Compound	Symmetry	Case	Functional	Calculated band-gap energy [eV]	experiment
monoclinic Sr3MgIn2	No. 10	-	HSE03	0.00	-
tetragonal Fe6CoPt2Ni	No. 99	-	HSE06	0.00	-
Ge2Sb4STe7	Pm	sheet, 2 layers	HSE12s+SOC	0.00	-
hexagonal ZrAgAl	No. 194	(11-20) facet, 9.1 Å film	PBEsol	0.00	-
SnSiN2	Ima2	-	r²SCAN	0.86	-
Ti2TaGe2	P4/mbm	-	MS2	0.00	-
hexagonal Li3As	No. 194	(0001) facet, 15.6 Å film	GW (G0W0@r2SCAN)	2.08	-
monoclinic ordered Zn0.2Cd0.8Se0.4S0.6	No. 5	-	AK13	2.50	-
tetragonal Ti5NbCo4	No. 123	(110) facet, 6.3 Å film	PBEsol+DMFT	0.00	-
tetragonal MgPt5Pd2	No. 139	(100) facet, 5.8 Å film	HSE06	0.00	-
tetragonal Ta3W2Ru	No. 123	(110) facet, 4.5 Å film	r²SCAN	0.00	-
tetragonal AgHg2AlS4	No. 121	-	HISS	2.04	-
monoclinic OsSbTe	No. 14	(010) facet, 9.8 Å film	HSE06	0.00	-
monoclinic Ag4Al3	No. 12	(100) facet, 11.0 Å film	PBEsol	0.00	-
tetragonal Cs2CuAuI6	No. 139	(100) facet, 12.1 Å film	HSE06	1.41	-
YPd2Si2	-	slab cut parallel to the (100) plane, about 8 Å thick, with Ni for the outermost Pd	HSE06	0.00	-
monoclinic Sr2Au3Ag	No. 8	(010) facet, 4.7 Å film	r²SCAN	0.00	-
CdO	-	slab cut parallel to the (101) plane, about 10 Å thick, with Hg for the outermost Cd	HISS	2.89	-
NiAl5	P-3m1	(10-10) surface, 4.9 Å film	HSE06	0.00	-
ScNb8	I4/mmm	-	LDA	0.00	-
tetragonal CaYSe2F	No. 129	(100) facet, 4.0 Å film	r2SCAN+D3(BJ)-ATM	1.96	-
hexagonal ScPtSn	No. 186	(11-20) facet, 9.0 Å film	rev-vdW-DF2	0.00	-
V2W	-	(10-10) film, about 11 Å thick ({211} on the underlying cubic axes), with Cr for the outermost V	r²SCAN	0.00	-
Sc4PtNi3	R-3m	-	PBEsol	0.00	-
Ba4CaAg	P4/mmm	(110) surface, 11.6 Å film	HISS	0.00	-
hexagonal ordered CaCuP0.5As0.5	No. 187	(11-20) facet, 8.1 Å film	N12-SX	1.42	-
tetragonal CsPbCl2Br	No. 127	-	N12-SX	2.91	CsPbCl2Br (alloy, Pnma): band gap = 2.88 eV
hexagonal Hf2MnO3	No. 190	-	HSE06	0.00	-
hexagonal SrMgGa4	No. 187	(11-20) facet, 4.4 Å film	vdW-DF3-opt2	0.00	-
Pd7Ag2	P-31m	-	PBEsol	0.00	-
tetragonal Zr3Fe2Ir	No. 123	(110) facet, 9.0 Å film	PBEsol	0.00	-
CaIr2B2	-	slab cut parallel to the (010) plane, about 9 Å thick	r²SCAN	0.00	-